Calculated properties

We ran DFT-PBE on Al8BC5 [R-3m] (remark: doubtful) and found that its density of states within about 0.4 eV of the Fermi level is 0.167 states/eV per atom.
We ran PET-OMat-S (machine-learned potential) on Pd3Ag3Sn2 [R-3m] (remark: without LO-TO splitting) and found that its top optical phonon is 170 cm-1.
We ran DFT-r2SCAN on GeSiCSn [Cm] and found that its volume is 18.3 Å³/atom.
When orthorhombic perovskite SrSnO3 [Pnma] is calculated with PBEsol+D3(BJ), the volume is 13.1 Å³/atom. As measured, SrSnO3 (Pnma) has a volume of 13.07 Å³/atom (diffraction).
When Mn2IrPd [C2/m] is calculated with TPSS, the density of states within about 0.4 eV of the Fermi level is 0.909 states/eV per atom and the largest spin moment on one atom is 3.223 μB.
When beta-Sn3N4 [P63/m] (+3% uniaxial strain along [0001], other dimensions held) is calculated with DFT-PBE, the energy relative to the unstrained cell is 10.67 meV/atom and the uniaxial stress, positive in tension is 6.634 GPa.
When NbMoS3Se [P3m1] is calculated with GFN1-xTB (tight binding), the density of states within about 0.2 eV of the Fermi level is 0.753 states/eV per atom, the elastic constant C11 is 117.8 GPa, the elastic constant C12 is 38.92 GPa, the elastic constant C13 is 12.32 GPa, the elastic constant C33 is 100.5 GPa and the elastic constant C44 is -2.44 GPa.
We ran DFT-PBE on Rb2AuGaF6 [Fm-3m] and found that its theoretical smallest direct gap is 0.587 eV.
When CoIr2Si6 [P-3m1] (+1% uniaxial strain along [1-100]) is calculated with optB86b-vdW, the density of states within about 0.2 eV of the Fermi level is 0.329 states/eV per atom, the energy relative to the unstrained cell is 0.538 meV/atom and the uniaxial stress, positive in tension is 1.167 GPa.
When Ti3Nb3Ga2 [Pmm2] is calculated with PET-MAD-S 1.6 (machine-learned potential), the lowest optical phonon at the zone centre (negative if imaginary) is 78.21 cm⁻¹.
We ran PBE+D3(BJ) on AgI [Fm-3m] and found that its energy relative to the P4/nmm structure is 9.23 meV/atom.
When SnSiO4 [I41md] (+1.2% biaxial strain in the (001) plane) is calculated with DFT-PBEsol, the mean electron mass is 0.27 m_e.
We ran DFT-r2SCAN on Au4NCl [I-4m2] (at 8 GPa) and found that its volume is 17.3 Å³/atom.
We ran HSE06@PBE on RbZn2BO3F2 [R32] and found that its theoretical band gap is 5.49 eV.
When VMoCl6 [P-31m] (on the lattice of VMoBr6) is calculated with rVV10, the density of states within about 0.2 eV of the Fermi level is 0.611 states/eV per atom, the spin polarisation near the Fermi level is 67.44 % and the largest spin moment on one atom is 1.612 μB.
We ran DFT-PBEsol on Ru7Ir3 [P3m1] and found that its density of states within about 0.2 eV of the Fermi level is 0.797 states/eV per atom.
When NiCu [Cmmm] is calculated with SevenNet-l3i5 (machine-learned potential), the energy of formation is 0.05 eV/atom.
When Sr2ZrRuO6 [I4/m] (+3.6% biaxial strain in the (001) plane) is calculated with MACE-MPA-0 (machine-learned potential), the volume is 14.1 Å³/atom.
When a two-dimensional structure of ZrPI (+3% biaxial strain in its plane) is calculated with DFT-r2SCAN, the theoretical band gap is 2.01 eV.
When YScGaN3 [P3m1] (-1% uniaxial strain along [11-20]) is calculated with GLLB-SC, the theoretical smallest direct gap is 3.161 eV.
We ran DFT-PBEsol on CaZnO2 [C2/m] and found that its energy of formation is -2.20 eV/atom.
When Ga5Al5C6As2 [P3m1] (+1% biaxial strain in the (0001) plane) is calculated with DFT-PBEsol, the volume is 14.4 Å³/atom.
We ran PBE+D3(BJ) on TiSn3Se8 [P-3m1] (+2% uniaxial strain along [1-100]) and found that its lattice constant a is 3.819 Å, its lattice constant c is 23.64 Å, its density is 5.828 g/cm³, its mean distance to the nearest neighbour is 2.685 Å, its shortest distance from Ti to its first shell of neighbours is 2.604 Å and its longest distance from Ti to its first shell of neighbours is 2.627 Å.
When hawleyite (CdS) (-3% biaxial strain in the (001) plane, other dimensions held) is calculated with PET-OMat-S (machine-learned potential), the energy relative to the unstrained cell is 17.85 meV/atom and the mean in-plane stress, positive in tension is -3.894 GPa.
When ordered Mg0.75Zn0.25O [Pm-3m] is calculated with GW (G0W0 from PBE), the theoretical band gap is 4.46 eV.
We ran DFT (LDA) on PtS2 [P-3m1] (+1% biaxial strain in the (0001) plane) and found that its energy relative to the unstrained cell is 2.578 meV/atom and its mean in-plane stress, positive in tension is 2.460 GPa.
We ran DFT-PBE on CaSrTi2O6 [Pmm2] (+2.25% uniaxial strain along [100], other dimensions held) and found that its energy relative to the unstrained cell is 4.835 meV/atom and its uniaxial stress, positive in tension is 5.592 GPa.
We ran DFT-PBEsol on Sc2GeSi [Amm2] (-0.5% biaxial strain in the (001) plane) and found that its density of states within about 0.2 eV of the Fermi level is 0.498 states/eV per atom, its mean Fermi velocity is 4.464 10⁵ m/s, its energy relative to the unstrained cell is 0.837 meV/atom and its mean in-plane stress, positive in tension is -1.338 GPa.
We ran rev-vdW-DF2 on CdSn3O4 [P4mm] (on the lattice of MgSn3O4) (remark: doubtful: the gap is so narrow that the bands may be inverted) and found that its hole mass (harmonic mean over directions) is 0.780 m_e.
When δ-MoN [P63mc] (-1% biaxial strain in the (0001) plane) is calculated with DFT (LDA), the density of states within about 0.4 eV of the Fermi level is 0.410 states/eV per atom, the energy relative to the unstrained cell is 4.517 meV/atom and the mean in-plane stress, positive in tension is -6.891 GPa.
We ran PBE+D3(BJ) on CdCl2 [R-3m] and found that its elastic constant C33 is 22.98 GPa, its elastic constant C44 is 6.22 GPa and its Poisson's ratio (Hill average) is 0.297.
We ran DFT-PBEsol on Sc3YIn2Al3N9 [P31m] and found that its lattice constant a is 5.421 Å, its lattice constant c is 7.693 Å, its density is 5.601 g/cm³ and its mean distance to the nearest neighbour is 2.152 Å.